| crystal | symmetry | theory | V/N [Å³/atom] | experiment |
|---|---|---|---|---|
| Lu3Ni3Pb2 | Cmcm | r2SCAN+rVV10 | 20 | - |
| Cd2ZnBr6 | Cm | r2SCAN+rVV10 | 28 | - |
| Na₃Cl | P4/mmm, #123 | r2SCAN+rVV10 | 29 | - |
| Ta2WMo | Fm-3m | GGA-PBEsol | 16 | - |
| TcOsAl₂ | P4/nmm, #129 | r²SCAN | 14 | - |
| CsTl4Bi3 | R-3m | r²SCAN | 38 | - |
| Tl2Sb | I4/mmm | r²SCAN | 31 | - |
| SiS2 | P21/c | r2SCAN+rVV10 | 23 | SiS2 (I-42d): volume = 21.34 Å³/atom (diffraction) |
| Ba₃SrTi₃GeO₁₂ | P2₁, #4 | r²SCAN | 12 | - |
| rutile chromium(IV) oxide | P4₂/mnm, #136 | r2SCAN+U | 9 | volume = 9.50 Å³/atom (diffraction) |
| Zn₃In₂O₆ | R3m, #160 | GGA-PBE | 13 | - |
| ordered Zr₀.₅Ti₀.₅Se₂ | P2/m, #10 | r2SCAN+rVV10 | 24 | volume = 23.13 Å³/atom (diffraction) |